First-principles data

Formula  Space group  Case  Theory  Remark  Result  experiment
yttrium thiophosphate  I-4  -  AM05  -  average volume per atom 22.9 Å³/atom  YPS4 (I41/acd): volume 22.47 Å³/atom (diffraction)
β-cristobalite silicon dioxide  I-42d  P = 2 GPa  PBEsol  -  average volume per atom 14.0 Å³/atom  SiO2 (P3221) at ambient pressure: volume 12.55 Å³/atom (diffraction)
ZrPd2Si2  I4/mmm  -  LDA  without LO-TO splitting  ω_max(Γ) 539 cm-1  -
α-molybdenum diboride  P6/mmm  -  PBEsol  -  lattice constant a 3.015 angstrom; c lattice constant 3.282 angstrom; density 7.556 g/cc; average nearest-neighbor distance 1.958 angstrom; average distance from Mo to its 12 nearest neighbors 2.392 angstrom  a = 3.05, c = 3.113 Å (AlB2 type, high-temperature form), density 7780 kg/m³ (AlB2 type)
aluminium antimonide  F-43m  -  GW (G0W0@PBE)  -  calculated smallest direct gap 2.279 eV  smallest direct gap 2.22 eV (300 K, optical)
Al2NP  P3m1  -  PBEsol  -  lattice constant a 3.455 angstrom; c lattice constant 5.781 angstrom; density 2.749 g/cc; average nearest-neighbor distance 2.024 angstrom  -
zinc-blende BP  F-43m  +0.75% uniaxial strain along [111]  r2SCAN  -  average volume per atom 11.7 Å³/atom  unstrained BP (F-43m): volume 11.68 Å³/atom (diffraction)
hexagonal zinc(II) sulfide  -  +2.4% uniaxial deformation along [0001]  LDA  -  strain-induced change in total energy 4.211 meV per atom; uniaxial stress (tension positive) 3.056 GPa  -
CsCl-type PdMg  -  +2% isotropic strain within the (001) plane  r2SCAN  -  electronic DOS in a window of about ±0.2 eV centered on the Fermi energy 0.311 states/eV per atom; polarization-averaged intraband plasma energy 7.499 eV; ħω_p,ab 8.130 eV; c-axis Drude plasma frequency 6.043 eV; direction-averaged resistivity scaling figure of merit (ρ0λ) 9.682 10⁻¹⁶ Ω m²; basal-plane ρλ 8.158 10⁻¹⁶ Ω m²  -
KF  Fm-3m  -  HSE06@PBE  -  calculated band gap 8.44 eV  band gap 10.8 eV (rock salt, mostly low-temperature values)
LiF  Fm-3m  +1% biaxial strain in the (111) plane  PBE  -  average volume per atom 8.7 Å³/atom  unstrained LiF (Fm-3m): volume 8.17 Å³/atom (diffraction)
ordered In0.25Sc0.25Al0.5N  I-4  -  PBEsol  -  conduction-band effective mass 0.31 mₑ  -
LuNi2 Laves phase  Fd-3m  -  r2SCAN  -  bulk resistivity at room temperature 23.1 μΩ-cm  -
Ru2LaSi2  I4/mmm  -  PBEsol  -  formation enthalpy -0.90 eV per atom  -